formula  symmetry  case  measured  theory  remark  result
CaCO3  Pnma  -0.8% biaxial strain in the (001) plane  -  r2SCAN meta-GGA  -  d_max from C to its first coordination shell 1.294 Å; ε⊥ (normal to the (001) plane) 1.273 %
fluorite TiO2  Fm-3m  -  -  DFT (PBEsol)  doubtful  softest optical mode frequency at q = 0 (negative if unstable) 45.64 1/cm
Be3P2  Ia-3  -  -  r2SCAN meta-GGA  -  CBM effective mass 0.30 m_e
Ge2SSe  -  2D form  -  DFT (PBE)  -  valence band maximum below the vacuum level 4.97 eV
Hf3P2S3  P-62m  ε_[11-20] = +2.4%, uniaxial  -  DFT (PBEsol)  -  mean density of states in a window of roughly ±0.2 eV centred on EF 0.144 states/eV per atom; E_strained − E_unstrained 6.420 meV per atom; stress along the uniaxial loading direction (positive for tension) 4.597 GPa
HfZrS2Se2  P3m1  +1.2% equibiaxial strain in (0001)  -  DFT-LDA  -  hole effective mass mh* harmonically averaged over directions 0.466 m_e; E_strained − E_unstrained 3.208 meV per atom; direction-averaged in-plane stress σip (positive for tension) 1.881 GPa
W2MoGeSi5  Cm  +1.5% equibiaxial strain in (001)  -  DFT (PBE)  -  average volume per atom 14.3 Å^3/atom
In2GaAlO6  R3  (11-20) in-plane biaxial strain of +3%, no out-of-plane cell relaxation  -  DFT-LDA  -  calculated minimum direct band gap 1.696 eV
AgInS2  R-3m  -  -  DFT (PBE)  -  formation energy from the elements -0.34 eV/atom
CuS  P42/mmc  -  CuS (P63/mmc): volume 16.96 Å³/atom (295 K, diffraction)  r2SCAN+D4  -  average volume per atom 17.6 Å^3/atom
BaTiSe2H2  Pmm2  -  -  DFT (PBE)  -  CBM effective mass 0.68 m_e
LaLuO3  P3m1  +1.6% [0001] uniaxial strain, lateral dimensions fixed  -  SevenNet-l3i5+D3(BJ) (machine-learned potential)  -  E_strained − E_unstrained 1.691 meV per atom; stress along the uniaxial loading direction (positive for tension) 2.309 GPa
FeB-type TiSi  Pnma  ε_[001] = +2%, uniaxial  -  MACE-MPA-0 (machine-learned potential)  -  E_strained − E_unstrained 4.187 meV per atom; stress along the uniaxial loading direction (positive for tension) 4.559 GPa
GeSi2O6  C2  -  -  PET-OMAD-S (machine-learned potential)  -  isotropic shear modulus μ (Hill approximation) 33.26 GPa; polycrystalline Young's modulus (Hill) 75.38 GPa
InGaBN3  Cm  -  -  DFT (PBEsol)  -  average volume per atom 10.4 Å^3/atom
Ba2MnCu2O5  Cmmm  -  -  PBE+U  -  a 4.141 Å; unit cell dimension b 19.94 Å; lattice parameter c 3.856 Å
Ir2P  Fm-3m  -  bulk modulus 306 GPa (cubic anti-fluorite (CaF2-type), 300 K, synchrotron powder XRD in diamond anvil cell)  PET-OMat-S (machine-learned potential)  -  compression modulus 272 GPa
GaN  -  ε_[0001] = -1%, uniaxial  unstrained GaN (wurtzite, P63mc): band gap 3.44 eV (300 K)  GW (G0W0 from PBE)  -  calculated minimum direct band gap 3.166 eV
Pb7SnS4Se4  Cmmm  -1% equibiaxial strain in (100)  -  DFT (PBE)  -  calculated energy gap 0.00 eV
RuNiGe4  R-3m  -  -  DFT (PBE)  -  mean density of states in a window of roughly ±0.2 eV centred on EF 0.474 states/eV per atom
Li4ZrCO6  C2  using the Li4TiCO6 cell parameters  -  r2SCAN+rVV10  doubtful  hole effective mass mh* harmonically averaged over directions 1.905 m_e
ScLaBiFeO6  R3  ε_[0001] = -0.75%, uniaxial  -  SevenNet-l3i5 (machine-learned potential)  not the ground state  E_strained − E_unstrained 0.237 meV per atom; stress along the uniaxial loading direction (positive for tension) -0.767 GPa
CdPb3SeTe3  P4/mmm  on the lattice of CdHg3SeTe3  -  DFT (PBEsol)  -  average distance from each atom to its closest neighbor 2.959 Å; Pb-site bond length averaged over the 6 nearest neighbours 2.966 Å
BaSrHf2O6  Fm-3m  -  -  DFT (PBEsol)  doubtful  formation energy from the elements -3.39 eV/atom
GeSi4C5  Cm  -  -  GFN1-xTB (tight binding)  -  calculated minimum direct band gap 2.568 eV
rock salt LaSe  Fm-3m  -  -  DFT (PBEsol)  -  mean density of states in a window of roughly ±0.2 eV centred on EF 0.594 states/eV per atom; average Fermi velocity 6.878 10⁵ m/s
GaBN2  P-62m  at a pressure of 2 GPa  -  DFT-LDA  -  CBM effective mass 0.31 m_e
Ti3CN2  P-3m1  (0001) in-plane biaxial strain of +1.5%, no out-of-plane cell relaxation  -  DFT (PBE)  -  softest optical mode frequency at q = 0 (negative if unstable) 151.4 1/cm
ZnBi  Pbca  +1.6% equibiaxial strain in (001)  -  DFT (PBEsol)  -  mean density of states in a window of roughly ±0.4 eV centred on EF 0.160 states/eV per atom; E_strained − E_unstrained 2.935 meV per atom; direction-averaged in-plane stress σip (positive for tension) 1.170 GPa
Cd2HgSeTe2  I-4m2  -  -  revPBE+D3(BJ)  -  average volume per atom 32.4 Å^3/atom
CoPd3Ge2Si2  Pm  at a pressure of 3 GPa  -  DFT (PBEsol)  -  average volume per atom 14.1 Å^3/atom
K2SrH2Br2  P4/mmm  -  -  r2SCAN+D3(BJ)  -  hole effective mass mh* harmonically averaged over directions 1.204 m_e